Computed values

formula & space group & functional & average volume per atom [Å³ per atom] & measured \\
\hline
AsPO4 & Cc & r²SCAN & 13.2 & AsPO4 (Pnma): volume 12.71 Å³/atom (diffraction) \\
Hf₂TeI₂ & R3̄m, #166 & r2SCAN+rVV10 & 27.5 & - \\